Calculated properties

PdMgF4 (Cmmm)
functional: PET-MAD-S 1.6 (machine-learned potential)
V/N: 12.4 Å³ per atom

Al3B5As8 (Pmm2)
functional: optB88-vdW
electron band mass: 0.27 m0

Al3GaAs4 (Pmm2)
functional: r2SCAN
average DOS within approximately ±0.2 eV of the Fermi level: 0.176 states/eV per atom

ZrMnO3 (R-3)
functional: rigid-ion Morse (force field)
V/N: 12.7 Å³ per atom

TaNbCo4 (F-43m)
functional: PBE
unit-cell edge length a: 6.720 Å
ρ: 11.16 g/cm^3
average nearest-neighbor distance ⟨d_NN⟩: 2.510 Å

CaH2GeO4 (I-42d), at 6 GPa
functional: mBJ
harmonic mean of the directional hole effective masses: 3.550 m0

GaAl (P4/mmm), pressurized to 6 GPa
functional: rVV10
V/N: 16.2 Å³ per atom

InTlSSe (P4/mmm), pressurized to 0.5 GPa
functional: PBE
V/N: 25.1 Å³ per atom

ZnPdSrGe2 (I-4m2), +3% [100] uniaxial strain, lateral dimensions fixed
functional: PBE
σ (uniaxial, tension positive): 3.278 GPa

SnRuBa2O6 (P4/mmm)
functional: r2SCAN
formation enthalpy: -2.25 eV atom⁻¹

Ti2HfSr3O9 (P-3m1), under biaxial strain of -1.5% in the (0001) plane
functional: PBEsol
unit-cell edge length a: 5.515 Å
unit-cell edge length c: 6.953 Å
ρ: 6.176 g/cm^3
average nearest-neighbor distance ⟨d_NN⟩: 2.103 Å
shortest Ti–neighbor distance in the first coordination shell: 1.925 Å
maximum first-shell Ti–neighbour separation r_max: 1.952 Å

Ge4TeS3Se4 (P3m1)
functional: PBE
average DOS within approximately ±0.4 eV of the Fermi level: 0.289 states/eV per atom

alpha-Ti3C2Si
functional: r2SCAN
average DOS within approximately ±0.4 eV of the Fermi level: 0.300 states/eV per atom

NiCo3Ge2 (Pm), sheared by +4.5% between the [100] and [010] axes
functional: vdW-DF-cx
average DOS within approximately ±0.4 eV of the Fermi level: 1.006 states/eV per atom
spin polarization around the Fermi energy: -16.41 %
largest local magnetic moment (spin contribution): 0.490 μ_B

GeS (Cmcm)
functional: LDA
formation enthalpy: -0.36 eV atom⁻¹
observed: GeS (orthorhombic, Pnma): formation enthalpy = -69 kJ/mol

Sn2GeSi (R3m), -1% strain applied along the [0001] axis
functional: PBEsol
computed bandgap energy: 0.00 eV

hexagonal La2O3 (P-3m1)
functional: PBEsol
total (electronic + ionic) dielectric constant: 26.2
observed: static permittivity = 30 (approximate value)

Al4AgNi2Ru (R-3m), under biaxial strain of +1.2% in the (0001) plane
functional: PBE
V/N: 13.8 Å³ per atom

face-centered cubic Ti
functional: GFN1-xTB (tight binding)
bulk modulus: 152 GPa
observed: Ti (P63/mmc): bulk modulus = 107.7 GPa (293 K)

calcite-type MgCO3
functional: r2SCAN+rVV10
harmonic mean of the directional hole effective masses: 3.029 m0

MgHgS2 (R3m)
functional: r2SCAN
lowest zone-centre optic mode frequency (negative when imaginary): 45.60 cm-1

Hg2ClI (I4mm), +1% strain applied along the [110] axis
functional: r2SCAN+D3(BJ)
unit-cell edge length a: 4.778 Å
unit-cell edge length c: 11.31 Å
ρ: 7.247 g/cm^3
average nearest-neighbor distance ⟨d_NN⟩: 2.565 Å
shortest I–neighbor distance in the first coordination shell: 2.722 Å
maximum first-shell I–neighbour separation r_max: 2.722 Å

RePt2SnS8 (Cm)
functional: rVV10
average distance from the Re site to its 6 nearest neighbors: 2.432 Å

Cu2PBr (P-6m2)
functional: LDA
remark: doubtful: it includes the strain energy of another functional's geometry
formation enthalpy: 0.10 eV atom⁻¹

pyrochlore Cd2Sb2O7, +2% strain applied along the [001] axis
functional: PBEsol
computed minimum direct band gap: 0.612 eV

Sb2Se2Te, 2D sheet, uniaxially strained in-plane by +2.25%, normal to a shortest lattice vector
functional: HSE06@PBE
ionization potential (IP): 5.74 eV

Ni3Fe (Cmmm)
functional: PBEsol
formation enthalpy: -0.03 eV atom⁻¹

Mg2GeHgO4 (R3m)
functional: r2SCAN
average DOS within approximately ±0.2 eV of the Fermi level: 0.230 states/eV per atom

Al3GaO6 (R-3)
functional: HSE06@PBE
computed bandgap energy: 6.30 eV
observed: Al3GaO6 (alloy, R-3c): band gap = 7.88 eV (film, XPS energy-loss onset)

NbO2 (P42/mnm), fixed VO2 cell
functional: PBE
average DOS within approximately ±0.2 eV of the Fermi level: 0.506 states/eV per atom

NbLiO3 (R-3), fixed LiAsO3 cell
functional: PBEsol
electron band mass: 1.35 m0

AlScO3 (R32)
functional: PBE
computed minimum direct band gap: 4.489 eV